Calculated properties

rhombohedral PaOI$_2$ [No. 160] by r²SCAN+rVV10 (remark: the magnetic order is undecided) => largest atomic moment 0.64 μB, magnetisation 0.11 T, lead of parallel spins over the best other order 0.0 meV per magnetic atom
orthorhombic Ni$_3$GeSi$_5$ [No. 44] by r2SCAN => volume 13.4 Å³ per atom
rhombohedral HgHf$_2$TiS$_6$ [No. 148], (0001) slab by r²SCAN+rVV10 => surface energy 0.08 J/m²
SnO:Na ([Na] = 10^19.7 cm⁻³, growth temperature 250 °C, anion share 1) by r²SCAN (remark: an upper limit) => log10 of the compensating charge per cm³ 12
GaAs:Be ([Be] = 10^16.95 cm⁻³, growth temperature 750 °C, anion share 0.6) by HSE (33% exact exchange) defect and phase energies in mass action => log10 of the solubility per cm³ 19.86, supersaturation -1.20 eV
orthorhombic Rh$_3$Te$_2$ [No. 63], (1 1 0) slab by r2SCAN => surface energy 0.67 J/m²
NbC-gated AlN/GaN under −1% strain with a 12 ML barrier and In incorporated in channel monolayer 5 by PBE (remark: planes in order from the GaN) => sheet density 21.0 10¹²/cm², mean barrier height 2.01 eV, least buckling of a nitride plane 0.59 Å, depth of the electron gas 10.1 Å, subband splitting 0.921 eV
GaAs: GaAs with 3 As added, in charge state −1, structure b91587 by PBEsol => energy from the start -0.86 eV
polar HfO$_2$ with an O$_{3c}$ vacancy next to Al (Δμ(O) = −2 eV) by r²SCAN (Freysoldt) (remark: Fermi level 2 eV below the conduction edge) => formation energy 3.78 eV
tetragonal UAsTe [No. 139] by r2SCAN (remark: the magnetic order is undecided) => net magnetic moment 0.80 μB per atom [measured: saturation moment per atom = 0.43 μB (magnetization)]
monoclinic NaAlGe$_2$O$_6$ [No. 5] by r2SCAN => net magnetic moment 0.00 μB per atom
monoclinic Nd$_2$Ta$_2$O$_7$Cl$_2$ [No. 12] by r2SCAN (remark: 4f moments left out) => net magnetic moment 0.00 μB per atom
MoS$_2$–WS$_2$ alloy (5% WS$_2$) with niobium and oxygen doping levels of 10^20.6 and 10^16.3 cm⁻³, respectively, grown at 1100 °C (anion share 1, hydrogen pressure 10^−4 bar) and post-annealed at 675 °C by r²SCAN (remark: hydrogen from H2 or its compound with the anion, whichever gives it the lower chemical potential; in holes, at the solubility limit) => log10 of the doping limit per cm³ 20.71
orthorhombic ScTi$_2$Sb [No. 63] by a learned potential, on slabs that it relaxed and DFT didn't => mean surface energy of the equilibrium shape, from slabs that a learned potential relaxed and DFT didn't 1.60 J/m², share of the equilibrium shape on its main form of face, from slabs that a learned potential relaxed and DFT didn't 38 %, flatness of the equilibrium shape, from slabs that a learned potential relaxed and DFT didn't 1.31, elongation of the equilibrium shape, from slabs that a learned potential relaxed and DFT didn't 1.01, sphericity of the equilibrium shape, from slabs that a learned potential relaxed and DFT didn't 0.93
Na2MgF4 [I4/mmm], (101) surface by r2SCAN => ionization potential 7.66 eV
orthorhombic copper(I) sulfate (Cu$_2$SO$_4$) [No. 70] by r2SCAN => net magnetic moment 0.00 μB per atom
cubic Hf$_2$TiRe [No. 225] by r²SCAN+rVV10 => formation energy -0.18 eV per atom
hexagonal Rh$_6$AgGe$_3$As [No. 187] by r2SCAN => net magnetic moment 0.00 μB per atom
cubic PtPbBi [No. 216] by r²SCAN+rVV10 => net magnetic moment 0.00 μB per atom
NaRh2ZnAs [I4/mmm], (001) surface by r²SCAN+rVV10 => work function 2.31 eV
Zr3N4 [C2/m] by r2SCAN => net magnetic moment 0.00 μB per atom
Ba2OTe [R-3m] by r2SCAN => volume 30.9 Å³ per atom [measured: Ba2OTe (P4/nmm): volume = 31.49 Å³/atom (200 K, diffraction)]
orthorhombic DyCoSi [No. 62], (1 0 1) slab by r2SCAN => work function 2.89 eV
orthorhombic BaZrPt$_2$ [No. 59] by r²SCAN+rVV10 => volume 24.1 Å³ per atom
monoclinic Ga$_2$Al$_2$SeS$_5$ [No. 10] by optB86b-vdW => exfoliation energy 19.9 meV/Å²
orthorhombic SrMo$_2$N$_3$ [No. 65] by r²SCAN+rVV10 => formation energy -0.55 eV per atom
trigonal CsLi$_3$O$_2$ [No. 164] by r2SCAN => formation energy -1.59 eV per atom
triclinic Rb$_3$K$_5$Nb$_8$N$_{16}$ [No. 1] by r2SCAN => calculated least direct gap 2.27 eV
orthorhombic CeZr$_2$O$_6$ [No. 59] by HSE06 => calculated band gap 4.00 eV
hexagonal BaCuSb [No. 194], (10$\bar{1}$0) slab by r²SCAN+rVV10 => ionization potential 3.45 eV
L1_2-Pd$_3$Y (Y richness = 0.345) by PBE (five facets) => share of {100} facets 20.0 %, spread of the work function 329 meV, mean surface stress 0.901 N/m
rhombohedral TlGaO$_2$ [No. 155] by r2SCAN => formation energy -1.57 eV per atom